Computed values

As measured, InTaO4 (P2/c) has a volume of 11.98 Å³/atom (diffraction). Within PBEsol, indium tantalate (InTaO$_{4}$) [Cmc2$_{1}$, No. 36] is found to have a volume per atom of 13 Å3/atom.
TaNbTe$_{8}$ [P422, No. 89] was studied in PET-MAD-S 1.6 (machine-learned potential), where its volume per atom equals 30 Å3/atom.
Within r²SCAN, CsKF$_{2}$ [P4/mmm, No. 123] is found to have a volume per atom of 24 Å3/atom.
Experimentally, ScN (Fm-3m) has a volume of 10.94 Å³/atom (diffraction). rock-salt scandium nitride was studied in PET-OMAD-S (machine-learned potential), where its volume per atom equals 11 Å3/atom.